Computed values

r²SCAN run on BaIrO₃ (space group P6₃mc) finished: volume = 14.7 Å³ per atom; vs measured: BaIrO3 (Pm-3m): volume 13.79 Å³/atom (diffraction)
r²SCAN run on Pd2As3N (space group P21) finished: volume = 16.2 Å³ per atom
MACE-MPA-0 (machine-learned potential) run on tetragonal SrWO₄ finished: volume = 15.4 Å³ per atom
GGA-PBEsol run on La₃ZnIn₂ (space group P4/mmm) finished: volume = 28.0 Å³ per atom
GGA-PBEsol run on Ba3LiZn2Cd3Ga6 (space group C2) finished: volume = 23.0 Å³ per atom
r²SCAN run on RbCdIrCl₆ (space group P312) finished: volume = 29.9 Å³ per atom
GGA-PBEsol run on AuSn₄Sb₃ (space group Pmn2₁) finished: volume = 34.4 Å³ per atom
rVV10 run on Hf2S3Te (space group Pm) finished: volume = 25.4 Å³ per atom